Computed values

Calculations on In2Ga (C2/m) with PBEsol yield an average nearest-neighbor distance at the 12-coordinate Ga site of 3.190 Å. Calculations on BaSrZnAsSb (No. 6) with rev-vdW-DF2 yield a calculated Eg of 0.27 eV. Calculations on K4Br2IClF4 (No. 38) with PBEsol yield an atomic volume of 24.0 Å^3/atom. With r2SCAN, we obtain for V5Si (R-3m) (on the lattice of Ti5Si) (remark: doubtful: a control may not isolate what it is meant to, or may not be quite as described; without LO-TO splitting) a highest-frequency Γ mode without LO–TO splitting of 372 cm⁻¹. With PBEsol, we obtain for RePd8 (No. 139) a bulk modulus K of 224 GPa. Calculations on Sc3TiRh2 (No. 99) with LDA yield a formation energy of -0.57 eV/atom. Calculations on MgCa2F6 (P-31m) with PET-MAD-S 1.6+D3(BJ) (machine-learned potential) yield a Hill shear modulus of 36.27 GPa, an aggregate Young's modulus Y (VRH) of 94.77 GPa, a C11 of 144.6 GPa, a C12 of 67.96 GPa, a C13 of 63.64 GPa and a C33 of 85.81 GPa. Calculations on NaIrS2 (No. 160) with r2SCAN+D3(BJ)-ATM yield an average electron effective mass of 0.37 m_e. Calculations on Au5In (No. 189) with PET-MAD-S 1.6 (machine-learned potential) yield a bulk modulus K of 108 GPa. With r2SCAN, we obtain for AgAl3As2Te2 (No. 115) a static dielectric constant κ of 9.9. With vdW-DF2, we obtain for NOClF4 (No. 108) an atomic volume of 14.7 Å^3/atom. Calculations on SnSiC (P-3m1) (-1.5% uniaxial strain along [1-100]) with SevenNet-0 (machine-learned potential) yield a lowest ω_opt(Γ) (< 0 if imaginary) of 55.21 cm⁻¹. With PBEsol, we obtain for rubidium tantalate (RbTaO3) (No. 148) (in the unit cell of KTaO3) a calculated Eg of 4.38 eV. With HISS, we obtain for MgZn5S2Te4 (No. 8) an average electron effective mass of 0.17 m_e. Calculations on HgP2 (No. 33) (+0.75% uniaxial deformation along [001]) with DD-PBE0+SOC yield a calculated lowest direct bandgap of 1.746 eV. Calculations on Ta10MoW (C2/m) (+1.5% biaxial strain in the (001) plane, other dimensions held) with EAM (force field) yield an E_strain of 11.20 meV/atom and a direction-averaged in-plane stress σip (positive for tension) of 6.597 GPa. Calculations on Sc2Si3Ge (R-3m) with r2SCAN yield an atomic volume of 16.5 Å^3/atom. With SOGGA, we obtain for CuAg (P6/mmm) (on the lattice of CuIn) an electronic density of states near the Fermi level (within about 0.2 eV) of 0.324 states/eV per atom. Calculations on ScAgZnAl (No. 216) with rSCAN yield a formation energy of -0.35 eV/atom. With PET-OMat-S (machine-learned potential), we obtain for Tl3PS3 (R3m) (remark: without LO-TO splitting) a highest-frequency Γ mode without LO–TO splitting of 413 cm⁻¹. With r2SCAN+rVV10, we obtain for SrCa3Ge2O8 (No. 6) an average electron effective mass of 0.40 m_e. Calculations on hafnia (HfO2) (No. 29) (-1% uniaxial deformation along [010]) with vdW-DF yield an atomic volume of 11.6 Å^3/atom. Experiment gives unstrained HfO2 (P21/c) a volume of 11.53 Å³/atom (diffraction). With r2SCAN, we obtain for high-temperature barium metasilicate (remark: without LO-TO splitting) a highest-frequency Γ mode without LO–TO splitting of 1037 cm⁻¹. With r2SCAN+rVV10, we obtain for CuSn3O4 (No. 25) a formation energy of -1.18 eV/atom.